Calculated properties

## Ge₄SnC₃ in P3m1, No. 156
AM05 results
density of states within about 0.4 eV of the Fermi energy: 0.174 states/eV per atom

## face-centered cubic iridium (0 0 1) surface, 3.8 Å thick film
MACE-MPA-0 (machine-learned potential) results
γ_surf: 2.70 J/m^2

## HfZr5N6 in C2/m, neutral N interstitial, 24-atom cell
GGA-PBEsol results
density of states within about 0.4 eV of the Fermi energy: 0.267 states/eV per atom

## WSSe in P6̄m2, No. 187, neutral V_Se center, 24-atom simulation cell
PBE0@PBE results
calculated largest eigenvalue gap in the neighborhood of the Fermi level: 1.906 eV
calculated energy gap between occupied and unoccupied states: 1.906 eV
experiment: WSSe (P3m1): optical gap 1.89 eV (film, 1 layer, 4 K, reflectance contrast and photoluminescence)

## ordered Hf₀.₂₅Zr₀.₇₅O₂ in P4̄2m, No. 111, neutral Zrᵢ center, 24-atom simulation cell
GGA-PBEsol results
greatest distance moved by any host atom: 0.186 Å

## ZrO2 in Pca21, F substituting for O (3-fold site), 12.5% F
GGA-PBEsol results
remark: doubtful
total spin moment ms of the cell: 0.998 μ_B
highest spin moment of any atom: 0.184 μ_B

## Pb₅CdS₅Te in P1, No. 1, neutral V_Pb center (site 3 of 5), 24-atom simulation cell
GGA-PBE results
mean outward relaxation of the nearest neighbours around the defect: 0.061 Å
greatest distance moved by any host atom: 0.203 Å

## Mg₃F₂Br₄ (1 0 0) surface in I4/mmm, No. 139, 3.9 Å thick film
GGA-PBEsol results
conduction band minimum below the vacuum level: 4.14 eV

## NiAs-type MnSb in P63/mmc
PET-OMat-S (machine-learned potential) results
average volume per atom: 20.1 Å³/atom
experiment: volume 21.26 Å³/atom (diffraction)

## SiNb₂N₃ in P3̄m1, No. 164
GGA-PBE results
average volume per atom: 9.8 Å³/atom

## Ge3Si3N8 in C2, Ga substituting for Ge (site 2 of 2), 1 in 6
MACE-MPA-0 (machine-learned potential) results
substitutional energy: 0.06 eV

## GeSi2C2Sn in I-4m2
PET-MAD-S 1.6 (machine-learned potential) results
elastic tensor component C44: 116.7 GPa
Poisson's ratio from the Hill-averaged bulk and shear moduli: 0.234
Vickers hardness (empirical model): 12.75 GPa
longitudinal wave speed cL in a polycrystal: 7.027 km/s
transverse wave speed cT in a polycrystalline solid: 4.142 km/s
Debye temperature from elastic constants: 550.8 K

## Ge₂PBr in Pmn2₁, No. 31, 2D sheet, 1L
LDA results
calculated direct band gap: 1.173 eV

## ThCr2Si2-type BaPd₂As₂, Pt_Pd center, 1 in every 10 substituted
optB88-vdW results
density of states within about 0.4 eV of the Fermi energy: 0.472 states/eV per atom

## La4N3H3 in P2/m, (100) surface, 6.0 Å film
GGA-PBE results
calculated E_gap: 1.62 eV

## InGaAl₄N₆ in Cm, No. 8
GGA-PBE results
calculated largest eigenvalue gap in the neighborhood of the Fermi level: 2.346 eV
calculated energy gap between occupied and unoccupied states: 2.346 eV

## CoCu (112̄0) surface in P6̄m2, No. 187, 7.4 Å thick film
LDA results
magnetization M: 0.78 μ_B/atom

## Ga₂Al₅P₂As₅ in Cm, No. 8, neutral P_As center (site 4 of 5), 42-atom simulation cell
GGA-PBE results
mean outward relaxation of the nearest neighbours around the defect: -0.068 Å
greatest distance moved by any host atom: 0.068 Å

## Mn₃Co₃AsP₂ in P6̄2m, No. 189
revTPSS results
density of states within about 0.4 eV of the Fermi energy: 0.538 states/eV per atom
spin polarization near the Fermi level: -33.98 %
highest spin moment of any atom: 2.997 μ_B

## beta-LiPb in Pm3̄m, No. 221
revPBE results
calculated E_gap: 0.00 eV

## PtCu (1 1 0) surface in P4mm, No. 99, 7.7 Å thick film
GGA-PBE results
calculated E_gap: 0.00 eV

## ordered Hf₀.₅Zr₀.₅H₂ in Imma, No. 74
r²SCAN results
cell parameter a: 6.453 Å
length of lattice vector b: 10.25 Å
length of lattice vector c: 6.460 Å

## TaNbO5 in Cm, neutral H interstitial, 28-atom cell
GGA-PBE results
calculated largest eigenvalue gap in the neighborhood of the Fermi level: 1.972 eV
calculated energy gap between occupied and unoccupied states: 0.000 eV

## TaMoCN in P3m1, No. 156, neutral V_Ta center, 36-atom host supercell, chemical potentials taken from the elemental phases
GGA-PBE results
energy of formation: 3.96 eV